{"compound": "cubic Hf4BN3", "space_group": "#221", "method": "r²SCAN, from the Fermi surface", "mean plasma energy ħω_p [eV]": 5.72}
{"compound": "hexagonal Nb7Ag3O19", "space_group": "#176", "method": "r²SCAN+rVV10", "cell volume per atom [Å³/atom]": 12.0}
{"compound": "tetragonal Sn3Fe2ZnCu6S12", "space_group": "#82", "method": "Boltzmann equation in r²SCAN", "⟨Γ/ω⟩ (phonon BTE, r2SCAN, 300 K) [%]": 2.57}
{"compound": "rhombohedral PuB2C", "space_group": "#166", "method": "DFT (r2SCAN)", "absolute ratio of negative- to positive-Grüneisen mode contributions to thermal expansion at 300 K, calculated with r²SCAN [%]": 0.00, "orientationally averaged coefficient of linear thermal expansion α_L at 300 K from fully quasiharmonic r²SCAN calculations [ppm/K]": 6.2, "tensile modulus × squared mean CLTE (300 K, r2SCAN) [J/(m³ K²)]": 10.8}
{"compound": "Ruddlesden–Popper Sn2Sr3O7", "space_group": "#36", "system": "temperature: 300", "method": "Boltzmann equation in r²SCAN", "Tr(κ_L)/3 (r2SCAN, T = 300 K) [W/(m·K)]": 2.54, "minimum principal component of κ_ph(300 K) from the BTE at the r²SCAN level [W/(m·K)]": 2.15, "lattice thermal conductivity anisotropy ratio κ_max/κ_min at 300 K (BTE, r2SCAN)": 1.34, "⟨Γ/ω⟩ (phonon BTE, r2SCAN, 300 K) [%]": 3.70, "proportion of κ_L due to wave-like phonon tunnelling at 300 K (Boltzmann equation, r2SCAN) [%]": 22.00}
{"compound": "chalcopyrite silver indium ditelluride", "method": "Boltzmann equation in r²SCAN+rVV10", "proportion of κ_L due to wave-like phonon tunnelling at 300 K (Boltzmann equation, r2SCAN) [%]": 5.84, "lattice thermal conductivity anisotropy ratio κ_max/κ_min at 300 K (BTE, r2SCAN)": 1.07, "minimum principal component of κ_ph(300 K) from the BTE at the r²SCAN level [W/(m·K)]": 1.54, "⟨Γ/ω⟩ (phonon BTE, r2SCAN, 300 K) [%]": 5.01, "r²SCAN+rVV10 κ_l,avg at T = 300 K [W/(m·K)]": 1.58, "experiment": "thermal conductivity 1.57 W/(m K) (polycrystal, 295 K, less the electrons' part, laser flash)"}
{"compound": "orthorhombic CuHfSi", "space_group": "#62", "method": "DFT (r2SCAN)", "cell volume per atom [Å³/atom]": 15.0}
{"compound": "chalcopyrite lithium aluminum ditelluride", "method": "DFT (r2SCAN)", "K_0 [GPa]": 30}
{"compound": "tetragonal BiGa2Sb", "space_group": "#122", "method": "r²SCAN+rVV10", "remark": "only rough, in a semimetal", "intermediate-to-maximum principal plasma frequency ratio": 0.97}
{"compound": "monoclinic nickel(II) metavanadate (NiV2O6)", "space_group": "#12", "method": "Boltzmann equation in r²SCAN+U", "coherence fraction κ_C/κ_L at 300 K (r2SCAN+U, BTE) [%]": 10.00, "average phonon linewidth-to-frequency ratio at 300 K from the Boltzmann transport equation with r2SCAN+U [%]": 3.60}
{"compound": "Ta4CoAs", "space_group": "P4/nbm", "method": "r²SCAN+rVV10", "remark": "the magnetic order is undecided", "magnetic moment [μB/atom]": 0.00}
{"compound": "tetragonal W2GeAs3", "space_group": "#115", "method": "r²SCAN, from the Fermi surface", "mean plasma energy ħω_p [eV]": 3.97}